Formula & Space group & System & Theory & Remark & Net magnetic moment [μB/atom] & measured \\
\hline
TiV2NbO8 & Pm, #6 & +2% biaxial strain in (010), no Poisson relaxation & PBEsol & - & 0.2 & - \\
cerium hexaboride (CeB6) & Pm-3m, #221 & - & PBEsol & - & 0.1 & - \\
Fe7CoNi6 & P4/mmm, #123 & - & PBEsol & - & 1.6 & - \\
RbV2O5 & Pmmn, #59 & - & HSE03 & doubtful: a reported test of magnetic order or of stability may not show what is said of it & 0.1 & - \\
MnFePtNi5 & P4/mmm, #123 & - & LDA & - & 1.2 & - \\
KNiHf2F11 & C2/m & - & PBE+U & - & 0.1 & - \\
Heusler MnRh2Ge & - & - & PBE & - & 1.2 & net moment = 1.16 μB/atom \\
HfMoN2F2 & P-4m2, #115 & - & revPBE & - & 0.3 & - \\
lithium ferrophosphate (LiFePO4) & Fdd2, #43 & FM spin arrangement & PBE & - & 0.6 & LiFePO4 (orthorhombic olivine, Pnma): saturation moment per atom = 0.6286 μB (single crystal, in a saturating field, 5 K, pulsed-field magnetization) \\
Mn6AuGaC2 & P4/mmm, #123 & biaxially strained by -0.5% in the (100) plane & PBE & - & 1.4 & - \\
Li2GaVO4 & C2/m, #12 & - & LDA & - & 0.2 & - \\
Na2Mn3O7 & P-1 & - & PBE+U & - & 0.8 & - \\
MnTiCl6 & - & sheet, +1.2% biaxial strain in its plane & PBE & - & 0.6 & - \\
Eu3GaO & Pm-3m & +3% uniaxial strain along [111] & PBE+SOC & - & 4.2 & - \\
wolframite-type nickel(II) tungstate & - & -3% biaxial strain in (100), no Poisson relaxation & PBEsol & - & 0.3 & - \\
Sr2ZrRuO6 & P4/mmm, #123 & initial space group P4/mmm & PBE & - & 0.2 & - \\
Rb2Co3SnF12 & R-3m & - & r2SCAN & - & 0.5 & - \\
KCoSbO4 & R-3, #148 & - & PBE+U & - & 0.4 & - \\
NbRe3S6Se2 & P3m1, #156 & - & r2SCAN+D3(BJ)-ATM & doubtful & 0.2 & - \\
FeRh4SnGe2 & Pbam, #55 & - & PBE & - & 0.3 & - \\
Li2MnCoAs2 & P-4m2, #115 & uniaxial strain ε = +1.6% along [100] & LDA & doubtful & 0.2 & - \\
A-type gadolinium(III) oxide & - & biaxially strained by +1% in the (0001) plane & LDA (VWN) & - & 2.8 & - \\
Pb2TiVO6 & P4/mmm, #123 & - & SCAN & - & 0.1 & - \\
Mn6InSb & P-6m2, #187 & antiferromagnetic order between adjacent (0001) planes & MS2 & - & 0.0 & - \\
Na2Mn3AsO8 & R-3m, #166 & - & PBE+U & - & 0.0 & - \\
Cr7HgO12 & R-3, #148 & - & PBE+U & - & 1.0 & - \\
NbMn & Cmmm & - & WC & - & 0.4 & - \\
BaNiCu9P4 & C2/m, #12 & - & PBE & - & 0.0 & - \\
LiCoOsO4 & P4122, #91 & - & PBE+U & - & 0.0 & - \\
yttrium orthochromite (YCrO3) & R-3c, #167 & - & B3LYP & - & 0.0 & - \\
CeCu2Ge2 & I4/mmm, #139 & biaxially strained by +2.25% in the (001) plane & LDA & - & 0.1 & - \\
MnFe2Al & R-3m, #166 & biaxially strained by -2% in the (11-20) plane & LDA & - & 0.0 & unstrained MnFe2Al (Fm-3m): saturation moment per atom = 0.3425 μB (2 K, spontaneous magnetization) \\